Calculated properties

When CaCuN (No. 131) is calculated with r2SCAN, the volume is 15 Å³ per atom.

We ran PET-OMat-S (machine-learned potential) on NbSiTi (No. 139) and found that its volume is 16 Å³ per atom.

When CuOSeY (No. 129) (under an applied pressure of 5 GPa) is calculated with r2SCAN, the volume is 16 Å³ per atom.

When BeHg₂Se₅Zn₂ (No. 119) ([100] axis strained uniaxially by +1.2%) is calculated with PET-OMAD-S+D3(BJ) (machine-learned potential), the volume is 23 Å³ per atom.

When O₂PbV (No. 166) is calculated with r2SCAN, the volume is 14 Å³ per atom.

We ran PET-OMat-S (machine-learned potential) on AlLaNiPt (No. 160) and found that its volume is 20 Å³ per atom.

When Ba4BiTe2Br (I4/mmm) is calculated with B1WC, the volume is 42 Å³ per atom.

When MgZr3 (I4/mmm) (+1.5% biaxial strain in the (001) plane) is calculated with r2SCAN, the volume is 23 Å³ per atom.

When CaLaPt (No. 63) is calculated with vdW-DF-cx, the volume is 30 Å³ per atom.

When WO3 (P4/nmm) is calculated with PET-MAD-S 1.6 (machine-learned potential), the volume is 14 Å³ per atom. Experiment gives it a volume of 13.83 Å³/atom (diffraction).

When Au₂Pd (No. 12) is calculated with r2SCAN, the volume is 17 Å³ per atom.

When In₂Mg₂O₅ (No. 160) ([0001] axis strained uniaxially by -1.5%) is calculated with PBEsol, the volume is 13 Å³ per atom.

When Cd₃MgSe₆Zn₂ (No. 156) ((112̄0) biaxial strain, ε = +1.6%) is calculated with HSE06, the volume is 27 Å³ per atom.

We ran r2SCAN+rVV10 on tungsten digermanide (No. 139) ((001) biaxial strain, ε = +2%) and found that its volume is 15 Å³ per atom.

We ran SevenNet-0 (machine-learned potential) on AlCuSSe (No. 8) and found that its volume is 21 Å³ per atom.

When ordered CaS₀.₅Te₀.₅ (No. 160) is calculated with LDA, the volume is 26 Å³ per atom.